Simulation summary

With MS-B86bl, we obtain for orthorhombic BaSrCd4In2Ga2 (space group Amm2) a density of states within about 0.2 eV of the Fermi level of 0.387 states/eV per atom. Calculations on rhombohedral Sr2Cu3Ge (space group R-3m) with optB88-vdW yield a density of states within about 0.2 eV of the Fermi level of 0.514 states/eV per atom. Calculations on monoclinic Rb4HCl2Br (space group P2/m) (under uniaxial strain of +1% in the [100] direction, other dimensions fixed) with r²SCAN yield an energy relative to the unstrained cell of 0.267 meV/atom and a uniaxial stress, positive in tension of 0.232 GPa. Calculations on BaHBr2 (space group P2/m) with GGA-PBEsol yield a static permittivity of 8.6. With AM05, we obtain for beta-NbNO a volume of 10.5 Å³ per atom. In experiments on NbNO (P21/c), the volume is 10.65 Å³/atom (diffraction). Calculations on rhombohedral Sn5SSe2Te2 (space group R-3m) with DFT-LDA yield a calculated band gap of 0.00 eV. Calculations on BaAg3Pb (space group Fmm2) with HSE yield a calculated band gap of 0.00 eV. With GGA-PBEsol, we obtain for monoclinic Fr2Cs3RbH6 (space group Cm) a static permittivity of 10.4. With r²SCAN, we obtain for SiS2 (space group P3221) (at 3 GPa) a lowest optical phonon at the zone centre (negative if imaginary) of 75.60 cm⁻¹, a mean electronic relative permittivity of 5.718, a long-wavelength refractive index (mean over directions) of 2.391 and a birefringence (extraordinary less ordinary index) of 0.130. With GGA-PBEsol, we obtain for Ga4NP3 (space group Pmm2) (remark: without LO-TO splitting) a top optical phonon of 547 cm⁻¹. Calculations on tetragonal BSi2P (space group I-42d) (at p = 12 GPa) with r²SCAN yield a calculated band gap of 0.40 eV. With GGA-PBEsol, we obtain for KLiGeCl6 (space group F-43m) a lowest optical phonon at the zone centre (negative if imaginary) of -182.0 cm⁻¹. Calculations on IrNiIn4 (space group P4/mmm) with HISS yield a lowest optical phonon at the zone centre (negative if imaginary) of 87.35 cm⁻¹. With HSE06+D3, we obtain for trigonal Hf2SnSe6 (space group P-3m1) (biaxial ε_∥ = +1.5%, (0001) plane) a lowest optical phonon at the zone centre (negative if imaginary) of 13.98 cm⁻¹. With DFT-LDA, we obtain for Mg2CdZn2Te5 (space group I-4m2) a mean electron mass of 0.11 electron masses. With MACE-MPA-0+D3(BJ) (machine-learned potential), we obtain for rhombohedral Bi4Te3 (space group R-3m) a volume of 34.3 Å³ per atom. With GW (G0W0@PBEsol), we obtain for trigonal Ga2TeS (space group P-3m1) (shear strain of +4.5% between the [1-100] and [0001] directions) a calculated smallest direct gap of 1.493 eV. Calculations on tetragonal Pd2Al (space group I4/mmm) with DFT-LDA yield a density of states within about 0.2 eV of the Fermi level of 0.324 states/eV per atom. Calculations on tetragonal Sr2Fe2OSe2F2 (space group I4/mmm) (at p = 8 GPa) with GGA-PBEsol (remark: doubtful: two programs disagree under PBEsol) yield a density of states within about 0.2 eV of the Fermi level of 0.496 states/eV per atom and a spin polarisation near the Fermi level of -9.56 %. With HSE, we obtain for monoclinic Sn3GeSe4 (space group Pm) (under uniaxial strain of -2.25% in the [010] direction, other dimensions fixed) a calculated band gap of 0.67 eV. With GGA-PBEsol, we obtain for trigonal KInSe2 (space group P-3m1) a bulk modulus of 39 GPa. With rVV10, we obtain for TiSiO4 (space group P2/c) a calculated band gap of 2.31 eV. Calculations on orthorhombic CuC2N3 (space group Cmcm) (biaxial ε_∥ = +2%, (001) plane) with rVV10 (remark: without LO-TO splitting) yield a top optical phonon of 2320 cm⁻¹. Measurements on unstrained CuC2N3 (Cmcm) find a highest zone-centre phonon of 2294 cm⁻¹ (powder, Raman and infrared spectroscopy). With GGA-PBEsol, we obtain for W2GeSi3 (space group P4mm) a calculated band gap of 0.00 eV.